First-principles data

crystal; symmetry; case; functional; remark; result; measured
brownmillerite (Ca2FeAlO5); -; -; r²SCAN+U; -; "max. atomic moment 3.88 μB; saturation magnetisation μ_0M_s 0.00 T; energy advantage of parallel spin alignment over the best alternative arrangement -222 meV per magnetic atom"; -
Mn6Co5Ga; Cmmm, No. 65; -; DFT (r2SCAN); -; E_f -0.19 eV/atom; -
Ba3Ru2O7; I4/mmm, No. 139; -; r²SCAN+DMFT at 600 K; -; magnetic-ion share of the DMFT DOS at the gap edge where that share is smaller (0 if gapless or if a wide band sets the gap) 0.00 %; -
WMoO4; P21; -; HSEsol; -; V/N 10.7 A^3/atom; -
Ca2P2O7·2H2O; P-1, No. 2; -; hybrid DFT (HSE06); -; calculated bandgap energy 7.13 eV; -
MnCoRhGa; F-43m, No. 216; -; DFT (r2SCAN); -; "crystal density 9.14 g/cm^3; energy above the convex hull of competing phases 42 meV/atom; energy of cohesion 4.49 eV/atom; DOS(EF) 0.31 per eV per atom"; -
DyV2Ga4; I4/mmm, No. 139; -; PBEsol+DMFT at 600 K with a fixed double counting, paramagnetic; "4f levels left out; 4f moments left out"; "PM-state E_gap (DMFT) 0.0 eV; m*/m_band (DMFT) 1.42; DMFT Sommerfeld coefficient per mole of formula units 13.6 mJ/(mol K²); largest DMFT instantaneous on-site magnetic moment (z component) 1.98 μB; maximum single-axis long-lived local moment of the paramagnetic phase from DMFT 0.45 μB"; -
V8MoCr2(001) surface; C2/m, No. 12; -; DFT (r2SCAN); -; work function 3.70 eV; -
YIn3N4; Cm; (10-1) surface; DFT (r2SCAN); -; E_surf 1.38 J/m²; -
BaMg2Se3; Immm, No. 71; -; the RPA on formation and cohesion (on r²SCAN's orbitals); -; "cohesive energy E_coh from ACFDT-RPA 3.72 eV/atom; E_f (RPA) -1.78 eV/atom"; -
B2 MnNi(210) surface; Pm-3m, No. 221; -; DFT (r2SCAN); -; work function 4.16 eV; -
Ba3Rh; Immm; -; DFT (r2SCAN); -; V/N 48.4 A^3/atom; -
calcium ferrite-type NaRh2O4; -; -; r²SCAN+DMFT at 600 K, paramagnetic; -; "m*/m_band (DMFT) 1.22; DMFT Sommerfeld coefficient per mole of formula units 13.0 mJ/(mol K²); largest DMFT instantaneous on-site magnetic moment (z component) 1.20 μB; maximum single-axis long-lived local moment of the paramagnetic phase from DMFT 0.20 μB; PM-state E_gap (DMFT) 0.0 eV"; -
MgMnGe; P4/nmm; -; PBEsol+DMFT at 600 K with a fixed double counting, paramagnetic; -; "PM-state E_gap (DMFT) 0.0 eV; largest DMFT instantaneous on-site magnetic moment (z component) 3.27 μB; maximum single-axis long-lived local moment of the paramagnetic phase from DMFT 2.99 μB"; -
Te2O5(101) surface; P21, No. 4; -; DFT (r2SCAN); -; E_surf 0.69 J/m²; -
SrFe2(P2O7)2; P-1, No. 2; -; r²SCAN+U; -; magnetic moment 0.00 Bohr magnetons per atom; -
Ag3BiTe3(10-14) surface; R-3, No. 148; -; DFT (r2SCAN); perhaps lowered by a distortion; E_surf 0.25 J/m²; -
Na2PtTe2; Cmc21, No. 36; -; r²SCAN+rVV10; -; E_f -0.79 eV/atom; -
BaCuSF; P4/nmm; -; hybrid DFT (HSE06); -; "calculated min. direct gap 2.76 eV; calculated band gap with SOC 2.76 eV"; band gap = 3.2 eV (optical measurement), band gap = 3.2 eV (298 K, bulk sample, undoped)
CdCrO(PO4); C2/c, No. 15; -; hybrid DFT (HSE06); -; E_f -2.09 eV/atom; -
Cs3ScF6; P4/mnc, No. 128; -; r²SCAN+rVV10; -; "crystal density 4.33 g/cm^3; energy above the convex hull of competing phases -7 meV/atom; energy of cohesion 4.76 eV/atom"; -
Rb2Au5In3; C2/m; -; DFT (r2SCAN); -; "crystal density 9.54 g/cm^3; energy above the convex hull of competing phases 43 meV/atom; energy of cohesion 2.90 eV/atom; DOS(EF) 0.33 per eV per atom"; -
zincblende AlN; -; -; the RPA on the volume (on r²SCAN's orbitals); -; V0 (RPA) 10.59 A^3/atom; AlN (P63mc): volume = 10.43 Å³/atom (diffraction)
Pd15PtCd4(111) surface; P4/mmm, No. 123; -; DFT (r2SCAN); -; work function 4.64 eV; -
Mn3Fe3Ga2; P-4m2, No. 115; -; DFT (r2SCAN); -; magnetic moment 0.92 Bohr magnetons per atom; -
alpha-cristobalite GeO2; P41212, No. 92; -; the RPA on formation and cohesion (on r²SCAN's orbitals); -; "cohesive energy E_coh from ACFDT-RPA 4.74 eV/atom; E_f (RPA) -1.81 eV/atom"; "GeO2 (phase not stated): formation enthalpy = -539.2 kJ/mol; GeO2 (rutile, P42/mnm): cohesive energy = 340.9 kcal/mol"
SrH(OH); P21/m, No. 11; -; AFQMC on the volume (with the RPA's size correction); -; "V0 (AFQMC) 13.89 A^3/atom; AFQMC volume correction -1.6 %; AFQMC bulk modulus 32.4 GPa"; -
AlB2-type ThNi2; -; -; DFT (r2SCAN); -; V/N 18.1 A^3/atom; volume = 17.47 Å³/atom (diffraction)
MgCd2Se3; Imm2; -; hybrid DFT (HSE06); -; calculated bandgap energy 2.12 eV; -
Tm2NiSn6; Cmmm; -; r²SCAN+rVV10; -; E_f -0.50 eV/atom; -
Mg3NiO4; R-3m, No. 166; -; r²SCAN+U; -; K0 178 GPa; -
Ta3Co3C; Fd-3m, No. 227; -; DFT (PBEsol); -; E_f -0.40 eV/atom; -